Simulation summary

PW91 run on cubic perovskite CaSnO3 (Pm-3m) finished: shear modulus (Hill average) = 84.72 GPa, Young's modulus (Hill average) = 214.3 GPa, elastic constant C11 = 297.7 GPa, elastic constant C12 = 78.73 GPa, elastic constant C44 = 71.29 GPa, Poisson's ratio (Hill average) = 0.265; vs experiment: CaSnO3 (Pnma): shear modulus = 88 GPa (powder, ultrasonic interferometry)
BLYP run on rock-salt titanium carbide(001) surface (Fm-3m), 8.6 Å thick film finished: work function = 4.17 eV; vs experiment: work function = 3.8 eV ((001) face, experiment quoted from Oshima et al.)
DFT (LDA) run on Pt3SSe5, Sb_{S} in a sheet, substituted fraction x = 1/4 (remark: doubtful: it includes the strain energy of another functional's geometry) finished: substitution energy = 1.41 eV
DFT-PBE run on A15 Nb3Ga (Pm-3n), Si_{Ga}, substituted fraction x = 1/8 finished: lattice constant a = 5.168 Å, mean distance from the doped site to its 12 nearest neighbours = 2.842 Å, change in volume per atom = -0.433 %
DFT-PBEsol run on hexagonal AgAl(11-20) surface (P-6m2), 7.3 Å thick film finished: work function = 4.23 eV
rVV10 run on tetragonal Co2FeAl (P4/mmm) (remark: doubtful: it includes the strain energy of another functional's geometry) finished: energy of formation = -0.32 eV/atom; vs experiment: Co2FeAl (alloy, Pm-3m): formation enthalpy = -90 kJ/mol (298 K, high-temperature direct synthesis calorimetry)
DFT-PBE run on B2 CoGa, Ru_{Ga}, substituted fraction x = 1/16 finished: substitution energy = 1.41 eV
optB88-vdW run on rhombohedral molybdenum disulfide finished: energy of formation = -1.15 eV/atom; vs experiment: MoS2 (P63/mmc): formation enthalpy = -275.4 kJ/mol (298 K)
r2SCAN+rVV10 run on cubic perovskite cesium cadmium bromide (Pm-3m) finished: calculated widest gap near the Fermi level = 1.384 eV, calculated gap between filled and empty levels = 1.384 eV; vs experiment: CsCdBr3 (P63/mmc): optical gap = 4.1 eV (experimental value quoted from earlier work)
DFT-PBEsol run on trigonal MgCd3Zn2Te6 (P3m1), V_{Zn} (q = 0) (site 2 of 2), pure-element reservoirs, 36-atom supercell finished: defect formation energy = 2.38 eV
PET-MAD-S 1.6 (machine-learned potential) run on tetragonal Ag3Cl2F (I4/mmm) (remark: doubtful: the cell and its end members may not have kept one structure) finished: energy of mixing from AgF and AgCl in the Fm-3m structure = 8.832 meV/atom
WC run on rock-salt germanium carbide(001) surface (Fm-3m), 15.2 Å thick film finished: work function = 4.55 eV
DFT-PBEsol run on monoclinic CoCrSi2(001) surface (P2_1), 4.5 Å thick film finished: net moment = 0.72 μB/atom
DFT (LDA) run on trigonal ordered Si0.5Ge0.25Sn0.25(11-20) surface (P3m1), H-passivated thin film, t = 8.1 Å finished: calculated band gap = 1.40 eV
DFT-HSE06 run on Mg2ZnCl6, 2D sheet finished: ionization energy = 8.92 eV
DFT-PBEsol run on tetragonal ordered Hf0.5Zr0.5N(110) surface (P4/mmm), 6.8 Å thick film finished: work function = 2.34 eV
PET-OMat-S (machine-learned potential) run on lithium-intercalated graphite (LiC6), (10-10)-oriented surface, 3.7 Å thick film finished: surface energy = 3.63 J/m2
MACE-MPA-0 (machine-learned potential) run on monoclinic ordered Sn0.25Ge0.375Si0.375 (Pm), Ge_{Si} (q = 0) (next to 1 Ge and 3 Sn), pure-element reservoirs, 32-atom supercell finished: defect formation energy = -0.15 eV
DFT (LDA) run on TaWS3Se (P3m1), neutral S-on-Se antisite, 24-atom cell finished: density of states within about 0.4 eV of the Fermi level = 0.351 states/eV per atom
DFT-PBEsol run on HfTiO4 (P21212) finished: lattice constant a = 4.698 Å, lattice constant b = 5.071 Å, lattice constant c = 5.616 Å, density = 7.206 g/cm³, mean distance to the nearest neighbour = 1.954 Å, shortest distance between two atoms = 1.893 Å; vs experiment: HfTiO4 (Pbcn): density = 7.21 g/cm³
DFT-r2SCAN run on orthorhombic Y2AlSi2(100) surface (Immm), 8.2 Å thick film finished: work function = 3.65 eV
PBE+D3(BJ) run on cubic Li3Pb (Fm-3m), V_{Li} (q = 0) (next to 4 Li and 4 Pb), Pb-rich limit, 32-atom supercell (remark: doubtful: it includes the strain energy of another functional's geometry) finished: defect formation energy = 0.85 eV
DFT-r2SCAN run on orthorhombic hafnium silicate(100) surface (Pmn2_1), 4.5 Å thick film finished: calculated band gap = 3.50 eV; vs experiment: bulk HfSiO4 (amorphous): band gap = 6.0 eV
optB88-vdW run on tetragonal Zr2Ga (I4/mcm), V_{Zr} (q = 0), supercell of 24 atoms finished: density of states within about 0.4 eV of the Fermi level = 1.066 states/eV per atom
DFT-PBEsol run on Ge3C, thin (11-20)-oriented layer, ca. 7 Å thick, outermost germanium exchanged for tin finished: ionization energy = 4.22 eV
DFT-PBE run on tetragonal Ga4Al2P3Sb3 (P-4m2) finished: lattice constant a = 4.141 Å, lattice constant c = 17.61 Å
PET-OMAD-S (machine-learned potential) run on orthorhombic ordered AlP0.75As0.25 (Amm2), Sn_{Al} (next to 1 As and 3 P), substituted fraction x = 1/16 finished: substitution energy = 1.05 eV
PBE+rVV10L run on tetragonal ordered Cs2Na0.5Li0.5SbCl6 (I4/mmm) finished: mean electron mass = 0.23 m_e
SevenNet-l3i5 (machine-learned potential) run on orthorhombic PdNiSi2 (Pmm2) (remark: doubtful: it relaxed to a cell whose proportions differ from the given one's by over 8%) finished: volume = 12.9 Å³/atom
DFT-PBE run on CuAl2O4 (I41/amd) (remark: doubtful) finished: density of states within about 0.4 eV of the Fermi level = 0.448 states/eV per atom, spin polarisation near the Fermi level = -75.68 %
HSE06@PBE run on GaCl2 (Pnna), (001) surface, 4.7 Å film finished: calculated band gap = 5.20 eV
DFT-PBEsol run on Pt2Rh, thin (0001)-oriented layer, parent-cubic {111} orientation, with a thickness of about 14 Å finished: density of states within about 0.2 eV of the Fermi level = 2.039 states/eV per atom